Formula; Space group; lab value; Method; Result
YMgAg4; C2/m; -; r2SCAN; C46 -11.4 GPa
La-Ru-In compound La12Ru6In; Im-3; -; r2SCAN; "σ_abs/V for a small spherical nanoparticle in water at λ = 400–700 nm 15 μm²/μm³; σ_abs/V for a small spherical nanoparticle in water at λ = 700–1350 nm 4.4 μm²/μm³"
KScSiS4; P21; -; r2SCAN; "⟨V_Bader⟩(K) 22.0 Å3; ⟨V_Bader⟩(Sc) 10.7 Å3; ⟨V_Bader⟩(Si) 5.2 Å3; ⟨V_Bader⟩(S) 31.3 Å3"
LiPt2CdH (lithium platinum cadmium hydride); P4/mmm; -; r2SCAN; formation energy from the elements -0.5 eV atom⁻¹
Nb3Rh4In; Pmma; -; r2SCAN; g(E_F) 0.68 per eV per atom
La-Ag-In compound La2Ag2In3; Cmcm; -; r2SCAN; "⟨V_Bader⟩(La) 25.5 Å3; ⟨V_Bader⟩(Ag) 24.2 Å3; ⟨V_Bader⟩(In) 28.9 Å3"
TlCuPaS4 (thallium copper protactinium sulfide); P21/m; -; r2SCAN; formation energy from the elements -1.1 eV atom⁻¹
Mn2GaC (manganese gallium carbide); R3m; Mn2GaC (P63/mmc): ordered moment = 1.51 μB (film, 150 nm, for Mn, 300 K, neutron diffraction); r2SCAN; maximum spin moment within an atomic sphere 2.39 μB
LaCrSeO6; P-31c; -; r²SCAN+U; computed energy band gap 2.5 eV
Sr2CaAgN; P4/mmm; -; r²SCAN+rVV10; worst-axis ρ_0λ 22.6 ×10⁻¹⁶ Ω m²
Hf-Zr-Zn compound HfZrZn2; P4/mmm; -; r2SCAN; formation energy from the elements -0.3 eV atom⁻¹
Cs3ScSb2; Ibam; -; r²SCAN+rVV10; "C11 19.1 GPa; C12 9.3 GPa; C13 5.1 GPa; C22 24.1 GPa; C23 10.8 GPa; C33 37.9 GPa"
La-Zn-Al compound La3Zn2Al9; Immm; -; r2SCAN; formation energy from the elements -0.4 eV atom⁻¹
silver titanyl phosphate; C2/c; -; HSE06; "computed minimum vertical gap between the valence and conduction bands 3.12 eV; computed energy gap including spin-orbit interaction 3.01 eV"
FeCuSb (iron copper antimonide); P4/nmm; -; r2SCAN; cell volume per atom 16 A^3/atom
Sr-La-Ag compound Sr5LaAg6; Immm; -; r2SCAN; "EFG tensor eigenvalue V_zz for La -1.69 ×10²¹ V/m²; La-site field-gradient asymmetry parameter 0.39; La quadrupolar coupling constant C_Q (absolute value) 8.43 MHz; frequency of the uppermost La NQR line 1.78 MHz"